| Compound | Symmetry | System | Functional | Remark | Result | measured |
|---|---|---|---|---|---|---|
| HgCdMgTe3 | No. 8 | - | PET-OMAD-S (machine-learned potential) | - | minimum optical phonon frequency ω_min at the Γ point (imaginary modes negative) 20.20 cm^-1 | - |
| ordered Cd0.25Hg0.75S0.75Se0.25 | No. 160 | - | r²SCAN50+SOC | - | calculated direct band gap 2.434 eV | - |
| BiSc2AgSe2 | No. 119 | - | DFT-PBEsol | - | volume 29.5 Å3/atom | - |
| W5Ti3 | No. 229 | - | EAM (force field) | without LO-TO splitting | highest phonon wavenumber at q = 0 (without LO–TO splitting) 294 cm^-1 | - |
| Zn2MgRbKSe4 | No. 8 | - | DFT-r2SCAN | - | minimum optical phonon frequency ω_min at the Γ point (imaginary modes negative) 51.82 cm^-1; relative permittivity ε_r (electronic contribution, averaged over directions) 4.717; long-wavelength refractive index n_∞ averaged over polarisation directions 2.172 | - |
| Al4Se3S3 | Cm | -1% uniaxial strain along [001] | PET-OMAD-S+D3(BJ) (machine-learned potential) | - | minimum optical phonon frequency ω_min at the Γ point (imaginary modes negative) 37.85 cm^-1 | - |
| MgCa2Te3 | No. 9 | - | DFT-PBEsol | - | volume 39.5 Å3/atom | - |
| ZrGeO4 | I41/a | +1.6% biaxial strain in the (100) plane | PET-OMAD-S (machine-learned potential) | - | energy difference ΔE with respect to the unstrained lattice 5.750 meV atom⁻¹; mean in-plane stress σ_∥ (positive = tensile) 5.386 GPa | - |
| Cu2CaSe2 | No. 164 | - | DFT-HSE06 | - | calculated band-gap energy 1.83 eV | - |
| ordered Hf0.5Ti0.5Ge2 | No. 38 | under biaxial strain of -1.2% in the (001) plane | DFT-r2SCAN | - | minimum optical phonon frequency ω_min at the Γ point (imaginary modes negative) 93.30 cm^-1 | - |
| C49 ZrSi2 | - | - | DFT-r2SCAN | - | electron-phonon resistivity at 300 K 16.9 μΩ-cm | resistivity = 35 μΩ cm (295 K) |
| ordered Sn0.25Ge0.75O | No. 146 | - | rMS-RPBEl | - | formation energy referenced to the P213 phases of SnO and GeO -10.81 meV atom⁻¹ | - |